KCd2AlO4 (space group I-42m, tetragonal) by r2SCAN meta-GGA → average volume per atom 14.4 A^3/atom
Li6BAs3 (space group R-3c) by r2SCAN+D4 → average volume per atom 16.5 A^3/atom
BaSrCaSeO6 (space group F-43m) by r2SCAN meta-GGA → average volume per atom 13.3 A^3/atom
Cu2ZrCl6 (space group C2, monoclinic) by r2SCAN+rVV10 → average volume per atom 22.4 A^3/atom
BaPt (space group Pm-3m, cubic) by r2SCAN meta-GGA → average volume per atom 28.1 A^3/atom; vs experimental value: BaPt (P63/mmc): volume = 30.01 Å³/atom (293 K, diffraction)
NiHfS2 (space group P3m1, trigonal) by r2SCAN meta-GGA → average volume per atom 16.7 A^3/atom
LiAgF4 (space group Pbam, orthorhombic) by r2SCAN meta-GGA → average volume per atom 12.3 A^3/atom
Lu2PI (space group R-3m) by r2SCAN meta-GGA → average volume per atom 25.0 A^3/atom
LaThBe4C4 (space group P4/mmm) by r2SCAN meta-GGA → average volume per atom 10.7 A^3/atom
SrAuSn3 (space group P4/nmm) by r2SCAN meta-GGA → average volume per atom 28.1 A^3/atom
IBrCl (space group P21/c, monoclinic) by r2SCAN+rVV10 → average volume per atom 33.0 A^3/atom
CdSiSe2S (space group C2221, orthorhombic) by r2SCAN meta-GGA → average volume per atom 26.6 A^3/atom
Ac2O2Te (space group P-3m1, trigonal) by r2SCAN+rVV10 → average volume per atom 24.8 A^3/atom
Pb2Ta3S6 (space group R3m, rhombohedral) by vdW-DF-cx → average volume per atom 20.6 A^3/atom
Ga3AlSb4 (space group I-42m, tetragonal) by r2SCAN+rVV10 → average volume per atom 28.6 A^3/atom
NaCoBeH6 (space group P3m1) by r2SCAN meta-GGA → average volume per atom 9.9 A^3/atom